Computed values

With v2-sregTM, we obtain for CrIr3 (Pm-3m) (-1.5% biaxial strain in the (110) plane) a density of states within about 0.2 eV of the Fermi level of 0.683 states/eV per atom, a mean Fermi velocity of 5.725 10⁵ m/s, a spin polarisation near the Fermi level of 43.19 % and a largest spin moment on one atom of 1.893 μB.
Calculations on antiperovskite Co<sub>3</sub>InN (in the unit cell of Co<sub>3</sub>PdN) with LDA yield a magnetic moment of 0.46 μB per atom.
Calculations on Hf<sub>3</sub>TaO (Pm-3m) (uniaxial [110] strain of +1.5%) with PET-OMat-S (machine-learned potential) yield a lowest optical phonon at the zone centre (negative if imaginary) of 102.3 cm⁻¹.
Calculations on MgInAlSeS<sub>3</sub> (P1) with PBEsol yield a static dielectric constant of 8.4.
With HSE06, we obtain for τ-MnAl (uniaxial [100] strain of +1%) (remark: doubtful) an energy relative to the unstrained cell of 0.857 meV/atom and a uniaxial stress, positive in tension of 1.748 GPa.
With PBEsol, we obtain for Mg<sub>8</sub>Cu<sub>2</sub>AlZn (P422) (uniaxial [001] strain of +1%) a lowest optical phonon at the zone centre (negative if imaginary) of 100.7 cm⁻¹.
Calculations on 27R-SiC (R3m) (+1% uniaxial strain along [0001]) with PBEsol yield a static dielectric constant of 10.7. Experimentally, unstrained SiC (phase not stated) has a static permittivity of 9.7 (substrate material).
Calculations on Ti<sub>6</sub>SeO<sub>5</sub> (P-62m) (-2% isotropic strain within the (10-10) plane) with r2SCAN (remark: without LO-TO splitting) yield a highest zone-center phonon of 521 cm⁻¹.
Calculations on BN (F-43m) with AFQMC yield a bulk modulus of 387 GPa. Measurements on it find a bulk modulus of 382 GPa (zincblende, angle-dispersive XRD).
Calculations on LaZn<sub>4</sub>Pd (F-43m) with HISS yield a volume of 18.0 Å³ per atom.
Calculations on Sc<sub>2</sub>Cd (Cmcm) (in the unit cell of Sc<sub>2</sub>Zn) with PBEsol (remark: without LO-TO splitting) yield a highest zone-center phonon of 273 cm⁻¹.
Calculations on In<sub>4</sub>GeSb<sub>2</sub>S (I-42m) with BLYP (remark: doubtful: it includes the strain energy of another functional's geometry) yield a formation energy of -0.21 eV per atom.
Calculations on rock-salt SnTe (Fm-3m) with MACE-MPA-0 (machine-learned potential) yield a volume of 32.7 Å³ per atom. Experimentally, SnTe (Fm-3m) has a volume of 31.11 Å³/atom (diffraction).
Calculations on InAl<sub>6</sub>P<sub>7</sub> (Imm2) with MACE-MPA-0 (machine-learned potential) yield a bulk modulus of 92 GPa.
Calculations on CdGa<sub>4</sub>P<sub>4</sub>S (R3m) with r2SCAN+SOC (remark: doubtful: it includes the strain energy of another functional's geometry) yield a formation energy of -0.56 eV per atom.
Calculations on gamma′-Ni<sub>3</sub>Al (+2% uniaxial deformation along [001], cell otherwise fixed) with vdW-DF2 yield a lowest optical phonon at the zone centre (negative if imaginary) of 161.5 cm⁻¹.
With MACE-MPA-0 (machine-learned potential), we obtain for ScZrPd<sub>4</sub>Ga<sub>2</sub> (P-6m2) a lowest optical phonon at the zone centre (negative if imaginary) of 55.46 cm⁻¹.
Calculations on RbCsS (F-43m) with PET-MAD-S 1.6 (machine-learned potential) yield a shear modulus (Hill average) of 6.14 GPa, a Young's modulus (Hill average) of 16.35 GPa, an elastic constant C11 of 28.83 GPa, an elastic constant C12 of 9.91 GPa, an elastic constant C44 of 4.56 GPa and a Poisson's ratio (Hill average) of 0.332.
Calculations on BaPtZnGa<sub>2</sub> (I-4m2) with PET-MAD-S 1.6 (machine-learned potential) yield a shear modulus (Hill average) of 19.06 GPa, a Young's modulus (Hill average) of 50.41 GPa, an elastic constant C11 of 109.3 GPa, an elastic constant C12 of 21.67 GPa, an elastic constant C13 of 38.27 GPa and an elastic constant C33 of 44.77 GPa.
Calculations on InMnGaF<sub>6</sub> (P312) (-1.5% isotropic strain within the (0001) plane) with PBEsol0 yield a magnetic moment of 0.56 μB per atom.
Calculations on Hg<sub>2</sub>Be<sub>3</sub>S<sub>5</sub> (R3m) with r2SCAN+D4 yield a formation energy of -0.74 eV per atom.
Calculations on zinc-blende MgSe (F-43m) (-0.75% isotropic strain within the (110) plane) with PBEsol yield a lowest optical phonon at the zone centre (negative if imaginary) of 273.1 cm⁻¹, a mean lattice thermal conductivity at 300 K of 17.85 W/(m K) and a mean lattice thermal conductivity at 300 K with a single isotope of each element of 19.07 W/(m K).
Calculations on LaLu4AgS8 (R3m) with PBEsol yield a static dielectric constant of 13.2.
Calculations on ZnPd<sub>3</sub> (I4/mmm) with PET-OMat-S (machine-learned potential) yield a lowest optical phonon at the zone centre (negative if imaginary) of 122.1 cm⁻¹.